Task: estimate the GFN1-xTB (tight binding) result for GaAlP2 in P-4m2.
Answer: mean atomic volume 21.9 Å3/atom

Task: estimate the LDA result for PtZrGe in F-43m.
Answer: bulk modulus B 168 GPa

Measurements on unstrained Sn2Au7Rb4 (R-3m) find a volume of 29.88 Å³/atom (diffraction).
Q: What does PET-OMAD-S (machine-learned potential) give for Sn2Au7Rb4 in R-3m ((11-20) biaxial strain, ε = +2.25%)?
A: The mean atomic volume is 30.1 Å3/atom.

As measured, RuAs2 (Pnnm) has an optical gap of 0.8 eV (300 K, direct, approximate).
Task: estimate the HSE06+D3(BJ)-ATM result for marcasite-type RuAs2 in Pnnm.
Answer: calculated E_gap 1.02 eV

Task: estimate the r²SCAN result for Sn2CaSrO6 in Fm-3m.
Answer: CBM effective mass 0.24 m₀

Q: What does HSE06@PBE give for a 2D form of SnO (in-plane uniaxial ε = +4%, ⊥ shortest lattice translation)?
A: The calculated lowest direct bandgap is 3.495 eV.

Q: What does mBJ give for In4Ga3As3Sb4 in Cm (at 4.5 GPa)?
A: The calculated E_gap is 0.83 eV.

In the lab, SiC (3C) shows a band gap of 2.3 eV (indirect; same value listed for 0 K and room temperature).
Q: What does r²SCAN give for 19H-SiC?
A: The calculated E_gap is 2.37 eV.

Q: What does WC give for Ag3Cu4Al5 in Cmm2 (at 20 GPa)?
A: The density of states N(E) averaged over approximately EF ± 0.4 eV is 0.266 states/eV per atom.

Q: What does HSE06@PBE give for HfZrO4 in P-4m2 (-1.5% biaxial strain in the (001) plane, other dimensions held)?
A: The calculated E_gap is 6.38 eV.

Q: What does GGA-PBE give for FePd3 in I4/mmm?
A: The mean atomic volume is 14.7 Å3/atom.

Task: estimate the GGA-PBE result for GeSc2SeTe3 in Imm2 (remark: doubtful: the gap is so narrow that the bands may be inverted).
Answer: directionally averaged hole effective mass (harmonic mean) 0.431 m₀

Task: estimate the GGA-PBE result for ZrVSi2 in Pmmm.
Answer: calculated E_gap 0.00 eV

Task: estimate the PET-MAD-S 1.6 (machine-learned potential) result for Pb3STe2 in I4/mmm.
Answer: mean atomic volume 32.4 Å3/atom

Task: estimate the GGA-PBEsol result for ZnMnS2 in Cm ((010) biaxial strain, ε = +1.5%).
Answer: magnetic moment 0.00 μB/atom

Q: What does GGA-PBE give for MoW3O12 in P4 ((001) biaxial strain, ε = -1%) (remark: doubtful)?
A: The directionally averaged hole effective mass (harmonic mean) is 6.144 m₀.

Q: What does SevenNet-l3i5 (machine-learned potential) give for Cd4STe3 in Pmm2?
A: The bulk modulus B is 37 GPa.

Task: estimate the GGA-PBEsol result for TiVSi2 in Pmm2 (+2.4% biaxial strain in the (010) plane, other dimensions held).
Answer: density of states N(E) averaged over approximately EF ± 0.4 eV 0.738 states/eV per atom

Task: estimate the SevenNet-0 (machine-learned potential) result for Ni2Pd2GeSi3 in Pm (under +1.5% shear between [010] and [100]) (remark: doubtful: it relaxed to a cell whose proportions differ from the given one's by over 8%).
Answer: energy difference ΔE with respect to the unstrained lattice 0.590 meV per atom and τ 0.888 GPa

Q: What does r²SCAN give for Al2ZnP2I2 in R3m (remark: doubtful: it includes the strain energy of another functional's geometry)?
A: The formation energy per atom is -0.29 eV/atom.

Q: What does SCAN give for Ag3Co in Pmm2 (uniaxial strain ∥ [100]: +3%)?
A: The density of states N(E) averaged over approximately EF ± 0.2 eV is 0.334 states/eV per atom, the near-EF spin polarization is -26.31 % and the max. atomic spin moment ms is 2.077 μ_B.

Q: What does LDA give for TiOHCl in Pmm2 ((001) biaxial strain, ε = +0.8%)?
A: The calculated E_gap is 0.00 eV.

Task: estimate the LDA result for TiHfPb2S6 in Pmm2 (remark: doubtful: it includes the strain energy of another functional's geometry).
Answer: formation energy per atom -1.07 eV/atom

Task: estimate the rev-vdW-DF2 result for Sn2PbO3 in P4/nmm.
Answer: mean atomic volume 18.8 Å3/atom

Task: estimate the LDA result for In8TeSSe6 in Cm (remark: doubtful: the gap is so narrow that the bands may be inverted).
Answer: CBM effective mass 0.06 m₀

Task: estimate the LDA result for NaH in Fm-3m (-2.4% uniaxial strain along [001]).
Answer: CBM effective mass 0.45 m₀

Task: estimate the r²SCAN result for D019 GaTi3 ((0001) biaxial strain, ε = +0.75%).
Answer: energy difference ΔE with respect to the unstrained lattice 1.401 meV per atom and mean in-plane normal stress in the tension-positive convention 1.852 GPa

Task: estimate the HSE06@PBE result for ZnSiO3 in R32 (uniaxial strain ∥ [0001]: -1%).
Answer: calculated E_gap 5.31 eV

When InN (F-43m) is measured, the highest zone-centre phonon is 457 cm⁻¹ (film, Raman scattering).
Q: What does GGA-PBEsol give for InN (remark: without LO-TO splitting)?
A: The ω_max(Γ) is 560 1/cm.

Task: estimate the r²SCAN result for NbSi6C7 in R3m (+2% biaxial strain parallel to (0001), zero out-of-plane strain).
Answer: density of states N(E) averaged over approximately EF ± 0.4 eV 0.155 states/eV per atom, energy difference ΔE with respect to the unstrained lattice 15.01 meV per atom and mean in-plane normal stress in the tension-positive convention 10.50 GPa

Q: What does GGA-PBE give for Ge4Sn in C2/m?
A: The mean atomic volume is 26.2 Å3/atom.

Experiment gives BP (F-43m) a smallest direct gap of 4.25 eV (film, photo- and electroreflectance).
Task: estimate the PBE0 result for wurtzite BP in P63mc (+1% biaxial strain in the (0001) plane).
Answer: calculated lowest direct bandgap 4.316 eV